Calculated properties

Bi1 F6 Rb1 in R-3, at a (0001) biaxial strain of +2%
functional: HSE06@PBE
computed largest E_g near the Fermi energy: 5.213 eV
computed HOMO-LUMO gap: 4.968 eV

Ga1 S1 Se1 Tl1 in P-6m2
functional: r²SCAN+rVV10
computed largest E_g near the Fermi energy: 0.662 eV
computed HOMO-LUMO gap: 0.662 eV

Mg2HfSiO6 in R3
functional: PBE+rVV10L
computed largest E_g near the Fermi energy: 4.934 eV
computed HOMO-LUMO gap: 4.934 eV

ordered Ge1.5Si1.5N4 in C2
functional: LAK
computed largest E_g near the Fermi energy: 3.890 eV
computed HOMO-LUMO gap: 3.890 eV

ordered Hg2Sn0.5Ge0.5Se4 in C2, neutral point defect Ge_{Se} (site 1 of 4), simulation box of 28 atoms
functional: HSE06@PBE
remark: doubtful: the step to a band edge, which was taken from another method's bands, may not hold here
computed largest E_g near the Fermi energy: 0.824 eV
computed HOMO-LUMO gap: 0.824 eV

spinel Y2ZnSe4
functional: PBEsol0
computed largest E_g near the Fermi energy: 1.679 eV
computed HOMO-LUMO gap: 1.679 eV

ordered CdS0.6Se0.4 in R3m, point defect In_{Cd} (site 1 of 5), 6.67% In doping
functional: HSE06+D3(BJ)
computed largest E_g near the Fermi energy: 1.256 eV
computed HOMO-LUMO gap: 0.000 eV

cubic diamond (C), point defect N_{C}, 6.25% N doping
functional: GGA-PBEsol
computed largest E_g near the Fermi energy: 2.386 eV
computed HOMO-LUMO gap: 0.000 eV
experimental value: undoped C (diamond, Fd-3m): band gap 5.33 eV (298 K)

zinc-blende Si0.5Ge0.5
functional: GGA-PBEsol
computed largest E_g near the Fermi energy: 0.462 eV
computed HOMO-LUMO gap: 0.462 eV
experimental value: Si0.5Ge0.5 (alloy, amorphous): optical gap 1.45 eV (film, hydrogenated a-Si,Ge:H, about 50 at.% Ge, glow discharge, Tauc plot)

Sc3AlN4 in R-3m, Cd substituting for Sc (site 1 of 2), 8.33% Cd
functional: LDA
computed largest E_g near the Fermi energy: 0.542 eV
computed HOMO-LUMO gap: 0.000 eV

2H-WS2 in P63/mmc, at a (0001) biaxial strain of +2%
functional: LDA
computed largest E_g near the Fermi energy: 0.796 eV
computed HOMO-LUMO gap: 0.796 eV
experimental value: WS2 (layered van der Waals crystal, P63/mmc): band gap 1.4 eV (300 K, ionic liquid-gated ambipolar transistor transfer curves)

scheelite SrWO4, point defect Mo_{W}, 1 of 4 replaced
functional: HSEsol
computed largest E_g near the Fermi energy: 5.446 eV
computed HOMO-LUMO gap: 5.446 eV

B1 N1, point defect S_{N} in a sheet, 1 of 16 replaced
functional: GGA-PBEsol
computed largest E_g near the Fermi energy: 2.994 eV
computed HOMO-LUMO gap: 0.406 eV

Pt1 Si1 Ti1 in F-43m, point defect Ni_{Pt}, 1 of 8 replaced
functional: HSE
computed largest E_g near the Fermi energy: 1.531 eV
computed HOMO-LUMO gap: 1.531 eV

KLuS2 in R-3m, neutral K vacancy, 28-atom cell
functional: GGA-PBE
computed largest E_g near the Fermi energy: 2.480 eV
computed HOMO-LUMO gap: 0.000 eV
experimental value: KLuS2 (R-3m): optical gap 4.03 eV (at room temperature, by photoluminescence excitation, on Eu-doped single-crystalline platelets)

hexagonal diamond Si in P63/mmc
functional: TPSS
computed largest E_g near the Fermi energy: 0.490 eV
computed HOMO-LUMO gap: 0.490 eV
experimental value: band gap 1.2 eV (4-layer polytype, optical transmission)

Ga3P2As in I-4m2, neutral Ga vacancy (next to 4 P), 30-atom cell
functional: PBEsol0
computed largest E_g near the Fermi energy: 1.769 eV
computed HOMO-LUMO gap: 0.000 eV

ordered Mg0.25Zn0.75O in Pmm2
functional: HSE06@PBE
computed largest E_g near the Fermi energy: 2.890 eV
computed HOMO-LUMO gap: 2.890 eV
experimental value: Mg0.25Zn0.75O (alloy, P63mc): band gap 3.83 eV (film, optical absorption)

ordered ZnS0.5Se0.5 in P3m1, neutral point defect V_{Zn} (site 6 of 6), simulation box of 36 atoms
functional: PBE+D3
remark: doubtful: the moment doesn't fit the electron count, so bands are partly filled on this k-mesh
computed largest E_g near the Fermi energy: 1.188 eV
computed HOMO-LUMO gap: 0.000 eV

Mg2Cd3Te5 in Cm
functional: HSE06@PBE
computed largest E_g near the Fermi energy: 1.931 eV
computed HOMO-LUMO gap: 1.931 eV
experimental value: Cd0.6Mg0.4Te (alloy, F-43m): band gap 2.35 eV (film, 5 K)

Co1 F4 Fe1 in Cmmm
functional: HSE
computed largest E_g near the Fermi energy: 3.053 eV
computed HOMO-LUMO gap: 3.053 eV
highest spin moment of any atom: 3.731 Bohr magnetons

ordered Sc0.8Al0.2N in C2/m
functional: HSE
computed largest E_g near the Fermi energy: 1.261 eV
computed HOMO-LUMO gap: 1.261 eV

SnPtS2Se2 in Pm, neutral Pt-on-S antisite (next to 1 Pt and 2 Sn), 24-atom cell
functional: r²SCAN+rVV10
remark: doubtful: the cell, or its vacuum, may be too small for this result
computed largest E_g near the Fermi energy: 0.985 eV
computed HOMO-LUMO gap: 0.985 eV

CdF2 in I4/mmm, under -1.2% of biaxial strain in the (001) plane
functional: GGA-PBEsol
computed largest E_g near the Fermi energy: 2.971 eV
computed HOMO-LUMO gap: 2.971 eV
experimental value: unstrained CdF2 (Fm-3m): band gap 8.0 eV (approximate value)

B1 Ba2 Cl17 Zr6 in I4/m, point defect S_{Cl} (site 4 of 4), 1 of 17 replaced
functional: GGA-PBE
remark: doubtful
computed largest E_g near the Fermi energy: 0.493 eV

Sc2InAl2N5 in Cm, neutral N vacancy (next to 2 Al, 2 In and 2 Sc), 30-atom cell
functional: r²SCAN
remark: doubtful: the moment doesn't fit the electron count, so bands are partly filled on this k-mesh
computed largest E_g near the Fermi energy: 1.220 eV
computed HOMO-LUMO gap: 0.000 eV

I1 S1 Sb1 in Pnma, neutral point defect S_{i}, simulation box of 24 atoms
functional: LDA
computed largest E_g near the Fermi energy: 0.976 eV
computed HOMO-LUMO gap: 0.976 eV
experimental value: undoped I1 S1 Sb1 (paraelectric orthorhombic Pnma): band gap 1.89 eV (single crystal, 300 K, optical absorption spectroscopy)

layered hexagonal AlN in P63/mmc
functional: LAK
computed largest E_g near the Fermi energy: 4.566 eV
computed HOMO-LUMO gap: 4.566 eV
experimental value: AlN (wurtzite, P63mc): band gap 5.9 eV (300 K)

In2Al3Sb5 in P1, neutral In-on-Al antisite (site 1 of 3), 30-atom cell
functional: HSEsol
computed largest E_g near the Fermi energy: 0.961 eV
computed HOMO-LUMO gap: 0.961 eV

ordered In0.25Ga0.75Se in P3m1, point defect S_{Se} (site 3 of 4), 1 of 16 replaced
functional: PBE+D3(BJ)
computed largest E_g near the Fermi energy: 0.593 eV
computed HOMO-LUMO gap: 0.593 eV

ordered InGa0.5Al0.5O3 in R3, point defect Sn_{Al}, 1 of 4 replaced
functional: r²SCAN+rVV10
computed largest E_g near the Fermi energy: 2.460 eV
computed HOMO-LUMO gap: 0.000 eV

ordered Si0.75Ge0.25O2 in C2, point defect B_{Si} (site 1 of 2), 1 of 12 replaced
functional: r²SCAN
computed largest E_g near the Fermi energy: 5.054 eV
computed HOMO-LUMO gap: 0.321 eV